Calculated properties

[r2SCAN meta-GGA] zinc arsenide (Zn3As2) in Pn-3m, no. 224: unit cell dimension a = 5.856 angstrom, D_calc = 5.722 g/cm3, mean nearest-neighbor separation = 2.536 angstrom [expt.: a = 5.81 Å (diffraction); Zn3As2 (tetragonal): density 5.528 g/cm³]
[r2SCAN meta-GGA] 2H-silicon: unit cell dimension a = 3.829 angstrom, lattice parameter c = 6.336 angstrom, D_calc = 2.318 g/cm3, mean nearest-neighbor separation = 2.351 angstrom, distance from silicon to the closest atom in its first coordination shell = 2.351 angstrom, longest center-to-vertex distance in the Si coordination polyhedron = 2.369 angstrom [expt.: a = 3.8, c = 6.28 Å (δ, hP4, metastable, decompressed from β-Si); Si (α): density 2.33 g/cm³ (298 K)]
[DFT (PBEsol)] monoclinic zirconia, ε_[010] = -1.5%, uniaxial: unit cell dimension a = 5.163 angstrom, lattice parameter b = 5.133 angstrom, lattice parameter c = 5.340 angstrom, D_calc = 5.871 g/cm3, mean nearest-neighbor separation = 2.072 angstrom, distance from zirconium to the closest atom in its first coordination shell = 2.037 angstrom [expt.: ZrO2 (P21/c): a = 5.147, b = 5.204, c = 5.313 Å (X-ray powder diffraction, on the paper's own axes); unstrained ZrO2 (monoclinic, P21/c): density 5.73 g/cm³ (free from Hf)]
[DFT (PBE)] Sc3In2N5 in C2/m, no. 12, ε_[001] = -0.75%, uniaxial: unit cell dimension a = 10.68 angstrom, lattice parameter b = 3.265 angstrom, lattice parameter c = 7.897 angstrom, D_calc = 5.999 g/cm3, mean nearest-neighbor separation = 2.251 angstrom, distance from nitrogen to the closest atom in its first coordination shell = 2.226 angstrom
[DFT (PBEsol)] Zr3NbO8 in R-3m, no. 166: unit cell dimension a = 3.565 angstrom, lattice parameter c = 34.86 angstrom, D_calc = 6.423 g/cm3, mean nearest-neighbor separation = 2.167 angstrom
[DFT (PBE)] HZO (HfZrO4) in Pc, no. 7, ε_[100] = +1%, uniaxial: unit cell dimension a = 5.227 angstrom, lattice parameter b = 5.209 angstrom, lattice parameter c = 5.361 angstrom, D_calc = 7.711 g/cm3, mean nearest-neighbor separation = 2.094 angstrom, distance from zirconium to the closest atom in its first coordination shell = 2.058 angstrom
[DFT (PBE)] Ti3Hf2C2N3 in R3m, no. 160, biaxial ε_∥ = +2.4%, (0001) plane: unit cell dimension a = 3.209 angstrom, lattice parameter c = 37.55 angstrom, D_calc = 8.431 g/cm3, mean nearest-neighbor separation = 2.217 angstrom, distance from titanium to the closest atom in its first coordination shell = 2.174 angstrom, longest center-to-vertex distance in the Ti coordination polyhedron = 2.229 angstrom
[DFT (PBE)] GaAlP2 in P-4m2, no. 115, biaxial ε_∥ = +1.5%, (001) plane: unit cell dimension a = 3.955 angstrom, lattice parameter c = 10.84 angstrom, D_calc = 3.107 g/cm3, mean nearest-neighbor separation = 2.395 angstrom, distance from gallium to the closest atom in its first coordination shell = 2.398 angstrom, longest center-to-vertex distance in the Ga coordination polyhedron = 2.402 angstrom
[DFT (PBEsol)] KLuHf2O6 in Pmm2, no. 25: unit cell dimension a = 4.003 angstrom, lattice parameter b = 8.141 angstrom, lattice parameter c = 4.150 angstrom, D_calc = 8.190 g/cm3, mean nearest-neighbor separation = 2.108 angstrom
[PBE+D3(BJ)] WSSe in P-6m2, -1% biaxial strain in the (0001) plane: unit cell dimension a = 3.183 angstrom, lattice parameter c = 12.51 angstrom, D_calc = 8.921 g/cm3, mean nearest-neighbor separation = 2.467 angstrom, distance from sulfur to the closest atom in its first coordination shell = 2.414 angstrom, longest center-to-vertex distance in the S coordination polyhedron = 2.414 angstrom
[DFT (PBEsol)] zinc-blende SiGe in F-43m: unit cell dimension a = 5.557 angstrom, D_calc = 3.898 g/cm3, mean nearest-neighbor separation = 2.406 angstrom, distance from germanium to the closest atom in its first coordination shell = 2.406 angstrom, longest center-to-vertex distance in the Ge coordination polyhedron = 2.406 angstrom
[rev-vdW-DF2] hexagonal boron nitride, ε_[1-100] = -0.8%, uniaxial: unit cell dimension a = 2.496 angstrom, lattice parameter c = 6.544 angstrom, D_calc = 2.323 g/cm3, mean nearest-neighbor separation = 1.441 angstrom, distance from boron to the closest atom in its first coordination shell = 1.441 angstrom, longest center-to-vertex distance in the B coordination polyhedron = 1.447 angstrom [expt.: unstrained BN (hexagonal, P63/mmc): a = 2.5, c = 6.66 Å (298 K); unstrained BN (layered, graphite-like, P63/mmc): density 2.25 g/cm³]